Computed values

crystal & symmetry & theory & result & experimental value \\
\hline
VCl$_3$ & P$\bar{1}$, triclinic & r2SCAN+U & computed min. direct gap 1.51 eV & VCl3 (R-3): band gap = 2.08 eV (film, 1 layer, 4.3 K, scanning tunnelling spectroscopy) \\
BaTm2O4 & Cmcm & PBE & cell volume per atom 15.4 Å3/atom & - \\
AlMg$_3$NaS$_5$ & P1, triclinic & r2SCAN+rVV10 & net magnetic moment μ 0.00 μB per atom & - \\
AuLa & Pnma, orthorhombic & PBE & formation energy per atom -0.83 eV atom⁻¹ & - \\